DFT results

Formula & Symmetry & System & Method & Remark & Result & expt. \\
\hline
WPd3 & P63/mmc & (10-10) surface & r2SCAN & - & surface energy 1.74 J m-2 & - \\
HfV4O6 & Pnma & - & r2SCAN+U, without spin-orbit coupling, averaged at 300 K, over all directions & - & average effective mass of holes 8.13 mₑ & - \\
osmium tribromide & P6_3/mcm, #193 & - & r2SCAN+D3 & - & G 10 GPa; Young's modulus 26 GPa & - \\
Han purple & I4/mmm, #139 & - & harmonic phonons (r2SCAN, with PBEsol+U's Born charges) & - & lowest zone-center optical phonon frequency from r2SCAN (imaginary modes shown as negative) -24 cm⁻¹; largest vibrational wavenumber at the Brillouin-zone centre (r2SCAN, LO shift omitted) 1099 cm⁻¹; ω_min at cell-doubling q-points (r2SCAN, negative if imaginary) -94 cm⁻¹; r2SCAN most negative phonon frequency (0 if no imaginary modes) -94 cm⁻¹; highest phonon frequency calculated with r2SCAN 1154 cm⁻¹ & - \\
GaTeCl & Pnnm, #58 & - & r2SCAN+rVV10 & - & crystallographic density D_x 4.49 g/cm3; energy above the convex hull of competing phases -52 meV atom⁻¹; cohesive energy of the solid 3.16 eV atom⁻¹ & GaTeCl (phase not stated): density = 4.17 g/cm³ \\
GaIrRu3Ge3(0001) surface & R3, #146 & - & r2SCAN & - & surface energy 1.93 J m-2 & - \\
silver niobate & R3c, #161 & - & r2SCAN & - & cell volume per atom 12.3 Å3/atom & AgNbO3 (Pbcm): volume = 12.15 Å³/atom (292 K, diffraction) \\
Ba3V6O19 & P1, #1 & - & r2SCAN & - & G 24 GPa; Young's modulus 62 GPa & - \\
delafossite cuprous ferrite & R-3m, #166 & - & r2SCAN & - & K_0 160 GPa & bulk modulus = 148 GPa (powder, high-pressure X-ray diffraction) \\
WZr11C12 & C2/m, #12 & - & r2SCAN & - & cell volume per atom 12.8 Å3/atom & - \\
Sc2GdRb3O6 & P6_3/mcm, #193 & - & r2SCAN & the magnetic order is undecided & largest local moment 6.85 Bohr magnetons; magnetization 0.44 T; ferromagnetic stabilization energy relative to the lowest competing magnetic order 0.0 meV per magnetic atom & - \\
ZnInO4B & Pnma, #62 & - & r2SCAN+rVV10 & - & crystallographic density D_x 5.68 g/cm3; energy above the convex hull of competing phases 46 meV atom⁻¹; cohesive energy of the solid 5.25 eV atom⁻¹ & - \\